crystal	space group	case	method	remark	result	experimental value
tantalum pentoxide	Pmmn, orthorhombic	O-site As (site 1 of 3), dopant: As, 10%	r²SCAN+D3(BJ)-ATM	doubtful: the moment doesn't fit the electron count, so bands are partly filled on this k-mesh	net spin moment of the cell 0.796 μB; largest spin moment on one atom 0.403 μB	-
pyrite-type SnN2 (001) surface	-	10.2 Å slab	r²SCAN	-	electron affinity 3.78 eV	-
AlPd9Ti2	P4/mmm, tetragonal	Al-site Pb, 1-in-4 replacement	r²SCAN	-	density of states within about 0.4 eV of the Fermi level 0.384 states/eV per atom	-
WTi5Ge2Si2 (100) surface	Cmmm, orthorhombic	5.3 Å slab	HSEsol	-	work function 3.95 eV	-
ZnCu6Pt5 (001) surface	Immm, orthorhombic	17.1 Å slab	vdW-DF3-opt2	-	work function 5.50 eV	-
BeZn3S2Se2	R3m	-	GGA-PBEsol	without LO-TO splitting	highest zone-center phonon 582 cm⁻¹	-
silver aluminum sulfide	Pna21, orthorhombic	-	HSE	-	volume 21.5 Å³ per atom	AgAlS2 (P3m1): volume = 18.14 Å³/atom (diffraction)
Al5As3Sb2	R3m	neutral As-on-Al antisite (site 5 of 5), 40-atom cell, from the pure elements	mBEEF	doubtful: it includes the strain energy of another functional's geometry	formation energy 2.22 eV	-
SnZrHf2SeS7	P1, triclinic	-	rev-vdW-DF2	-	energy of mixing from Hf2ZrSnSe8 and Hf2ZrSnS8 in the C2/m structure -2.781 meV/atom	-
NbNi5	F-43m	W substituting for Nb, 1 in 4	r²SCAN+rVV10	-	density of states within about 0.4 eV of the Fermi level 0.808 states/eV per atom	-
Sc2RhGa8	Cmmm	Ta substituting for Sc, 1 in 6	r²SCAN	-	density of states within about 0.4 eV of the Fermi level 0.310 states/eV per atom	-
Zr4FeGa	P4/mcc	neutral Ga interstitial, 24-atom cell, from the pure elements	MACE-MPA-0 (machine-learned potential)	-	formation energy 0.56 eV	-